Simulation summary

1. BaZnOS (Cmcm): r2SCAN meta-GGA net spin moment 0.00 μB/atom
2. CuI doped to 10^15 atoms/cm³ with lithium and to 10^19.5 atoms/cm³ with silver (grown at 280 °C, anion share 1): VASP (PBEsol with hybrid band edges) log10 p (cm^-3) 19.28, log₁₀(compensating charge density/cm⁻³) 17.2, log10 concentration at the solubility limit (at./cm³) 21.33, dopant chemical potential relative to saturation -0.201 eV
3. Dy5Pd2Al (I4/mcm): r2SCAN meta-GGA atomic volume 25.0 Å3/atom
4. PrAuSi (P6_3/mmc), (10-12) face: r2SCAN meta-GGA surface energy γ 1.10 J m-2
5. K3WP3 (Pnma): r2SCAN+rVV10 formation enthalpy -0.39 eV atom⁻¹
6. recoiling indium atom in −2%-strained InP: VASP (LDA) displacement threshold 10.9 eV, energy stored in the Frenkel pair 4.54 eV, activation barrier for pair recombination 0.604 eV, relaxation volume of the defect pair -14.1 Å³
7. LaYHf2Be5 (P-3m1): r2SCAN meta-GGA formation enthalpy -0.14 eV atom⁻¹
8. Li2BaPd2 (I4/mmm): r2SCAN meta-GGA calculated band-gap energy 0.00 eV
9. ZnTe grown at 1000 °C (anion share 0) with P at a doping level of 10^19.22 cm⁻³: VASP (PBEsol with hybrid band edges) log10 p (cm^-3) 19.13, log₁₀(compensating charge density/cm⁻³) 18.46, dopant chemical potential relative to saturation -0.147 eV
10. diamond (C) doped with boron to 10^18.5 cm⁻³ at a growth temperature of 1500 °C: VASP (PBEsol) log10 p (cm^-3) 17.19, dopant chemical potential relative to saturation -1.12 eV
11. orthorhombic NaTaO3 (Pnma): r2SCAN meta-GGA calculated smallest direct gap 3.23 eV [measured: band gap = 4.0 eV (perovskite, powder, solid-state synthesis at 850 °C)]
12. BN: monolayer hexagonal BN with 2 N removed, structure 1198d6: our DFT code (PBEsol) energy relative to the starting structure -3.37 eV
13. Ti3IrGa5 (P-62m): r2SCAN meta-GGA atomic volume 15.7 Å3/atom
14. ScRh3B (Pm-3m), (100) face: r2SCAN+rVV10 surface energy γ 2.52 J m-2
15. GaP, doped with 10^16.9 cm⁻³ Mg, grown at 720 °C with anion share 0.5 and 10^−1 bar of hydrogen, annealed at 550 °C: HSE (33% exact exchange) defect calculations acceptor depth 0.0392 eV
16. LaAgTe2 (P3m1): r2SCAN+rVV10 net spin moment 0.00 μB/atom
17. LaAl3Ge (P4/mmm), (103) face: DFT (PBE) surface energy γ 0.65 J m-2
18. NdRu3B2 (P6/mmm): r2SCAN meta-GGA atomic volume 13.4 Å3/atom [measured: volume = 13.32 Å³/atom (diffraction)]
19. ZnSe, doped with 10^19 cm⁻³ Li, grown at 1000 °C with anion share 1: HSE (33% exact exchange) defect and phase energies in mass action dopant chemical potential relative to saturation -0.294 eV
20. LuSb2O4Cl (P4/mmm): HSE06 hybrid DFT calculated band-gap energy 1.80 eV
21. LaIrZnGeSb (P4/nmm), (001) surface: RPBE RPBE-calculated carbon adsorption energy ΔE_C* 3.70 eV
22. BaAlSi (P-6m2), (11-22) face: r2SCAN+rVV10 surface energy γ 0.92 J m-2
23. AlAs:Be (42% GaAs, [Be] = 10^17.7 cm⁻³, growth temperature 590 °C, anion share 0.7): HSE (33% exact exchange) with PBEsol spin-orbit shift acceptor depth 0.0444 eV
24. pyrochroite Mn(OH)2 (P-3m1): r2SCAN+rVV10 net spin moment 0.00 μB/atom